Simulation summary

Compound	Space group	Case	Functional	Remark	Result	expt.
face-centered cubic Pd	-	-	DFT-PBEsol	-	N(EF) 2.431 states/eV per atom; mean carrier speed at the Fermi energy 2.672 10⁵ m/s; VRH shear modulus G 52.05 GPa; VRH Young's modulus 143.9 GPa; elastic stiffness constant C11 243.5 GPa; elastic stiffness constant C12 184.6 GPa	shear modulus 44 GPa (ultrasonic pulse-echo overlap), Young's modulus 121 GPa (isotropic mean value), C11 227.1 GPa (single crystal, 300 K), C12 176 GPa (fcc, 298 K)
cubic CaHoPd2	Fm-3m, no. 225	biaxially strained by -1.5% in the (001) plane	DFT-PBE	not the ground state; doubtful	N(EF) 7.615 states/eV per atom	-
1T-WTe2	P-3m1	-	DFT (LDA)	-	N(EF) 0.345 states/eV per atom; mean carrier speed at the Fermi energy 3.451 10⁵ m/s	-
trigonal InBr3	P-3m1, no. 164	P = 12 GPa	DFT-PBEsol	-	N(EF) 0.223 states/eV per atom; mean carrier speed at the Fermi energy 2.212 10⁵ m/s	-
NbWAl	P-6m2	-	DFT-PBE	-	N(EF) 0.678 states/eV per atom; mean carrier speed at the Fermi energy 4.387 10⁵ m/s	-
hexagonal LuAuSn	P63mc, no. 186	P = 1.5 GPa	TPSS	-	N(EF) 0.152 states/eV per atom	-
orthorhombic CuSnAlAs2	Pmmm, no. 47	-	DFT (LDA)	doubtful	N(EF) 0.455 states/eV per atom	-
Li2TaOsO6	R3	-	DFT (LDA)	-	N(EF) 0.572 states/eV per atom; spin polarization P close to the Fermi level 32.18 %; maximum local spin moment 0.587 μB	-
rhombohedral CoNi3Sn4	R3, no. 146	-	DFT-r2SCAN	-	N(EF) 0.476 states/eV per atom	-
TiNbGeSi3	C2	+1% uniaxial strain along [100]	WC	-	N(EF) 0.250 states/eV per atom	-
orthorhombic Rb2VPAs	Immm, no. 71	P = 4.5 GPa	DFT-r2SCAN	-	N(EF) 0.384 states/eV per atom; spin polarization P close to the Fermi level 22.36 %; maximum local spin moment 1.929 μB	-
zinc-blende VN	F-43m, no. 216	-	DFT-PBE	not the ground state	N(EF) 1.182 states/eV per atom; mean carrier speed at the Fermi energy 2.541 10⁵ m/s; spin polarization P close to the Fermi level 55.61 %; maximum local spin moment 0.774 μB; E − E(WC-type) 324.3 meV per atom	-
hexagonal ZrC	P63/mmc, no. 194	P = 10 GPa	optB86b-vdW	-	N(EF) 0.147 states/eV per atom	-
PbRuO3	Pm-3m	at 2.5 GPa	DFT-PBEsol	-	N(EF) 0.615 states/eV per atom; spin polarization P close to the Fermi level -1.83 %; maximum local spin moment 0.603 μB	-
TiSi2	Fm-3m	-	optB88-vdW	-	N(EF) 1.298 states/eV per atom; mean carrier speed at the Fermi energy 3.295 10⁵ m/s	-
IrPd3	P-6m2	-	DFT-PBEsol	-	N(EF) 1.754 states/eV per atom	-